Computed values

1T-platinum(IV) sulfide; r2SCAN+D3(BJ); volume: 18.5 Å3/atom; vs expt.: volume 18.26 Å³/atom (diffraction)
orthorhombic Ag2 Se2 Sn1 Te1 (Cmc21), pressurized to 0.5 GPa; PBEsol; volume: 28.4 Å3/atom
stillwellite-type lead borophosphate, pressurized to 3 GPa; PET-MAD-S 1.6 (machine-learned potential); volume: 11.6 Å3/atom; vs expt.: PbBPO5 (P3121) at ambient pressure: volume 11.55 Å³/atom (diffraction)
chalcopyrite copper gallium ditelluride; PET-OMat-S (machine-learned potential); volume: 28.2 Å3/atom
K2TaBr6 (Fm-3m), +1.2% uniaxial strain along [110]; r2SCAN; volume: 32.1 Å3/atom
Li2KAsI6 (R-3); HSE06; volume: 39.1 Å3/atom
orthorhombic Co1 N3 Sr3 (Cmcm); PBEsol; volume: 17.3 Å3/atom
rhombohedral C1 Cr2 Zn1 (R-3m); vdW-DF; volume: 11.6 Å3/atom
W4BC (P2/c); CHGNet 0.3.0 (machine-learned potential); volume: 13.0 Å3/atom
tetragonal Ba1 Hg1 Sb2 (P4/nmm); optB88-vdW; volume: 33.5 Å3/atom
rhombohedral Mo1 Ni4 (R-3m); MACE-MPA-0 (machine-learned potential); volume: 12.0 Å3/atom; vs expt.: Mo1 Ni4 (I4/m): volume 11.66 Å³/atom (diffraction)
tetragonal Al5 Ni2 Ru1 Ti2 (P4/mmm); PBEsol; volume: 13.7 Å3/atom
cubic Bi2 C4 O16 Rb6 S1 (Fd-3); PBEsol; volume: 17.5 Å3/atom
trigonal potassium fluorogermanate; MACE-MPA-0 (machine-learned potential); volume: 15.2 Å3/atom; vs expt.: volume 14.13 Å³/atom (diffraction)
orthorhombic Np1 Pt1 (Cmcm), +2% equibiaxial strain in (001); HSE06; volume: 23.9 Å3/atom
orthorhombic C5H7I2N5 (Pnma); r2SCAN+D3(BJ); volume: 13.3 Å3/atom
trigonal S1 Se3 Ta1 W1 (P-3m1), pressurized to 4 GPa; r2SCAN+D3(BJ)-ATM+SOC; volume: 19.4 Å3/atom
BaCuSeO6 (P312); MACE-MPA-0 (machine-learned potential); volume: 14.4 Å3/atom
trigonal Al5 As4 In1 P2 (P3m1); r2SCAN; volume: 22.9 Å3/atom
hexagonal Co3 V1 (P63/mmc); PET-OMat-S (machine-learned potential); volume: 10.9 Å3/atom; vs expt.: Co3 V1 (P6/mmm): volume 11.21 Å³/atom (diffraction)
orthorhombic Co1 Ir1 Rh1 V1 (Pmmm), +0.8% equibiaxial strain in (001); r2SCAN; volume: 12.8 Å3/atom
AgCd2AlTe4 (I-42m); PET-MAD-S 1.6+D3(BJ) (machine-learned potential); volume: 32.3 Å3/atom
Ba2CuO3 (Immm), -0.8% biaxial strain in the (001) plane; PBEsol; volume: 16.4 Å3/atom
hexagonal Al2 Ba1 Fe2 O7 (P63/m), pressurized to 4.5 GPa; r2SCAN; volume: 12.2 Å3/atom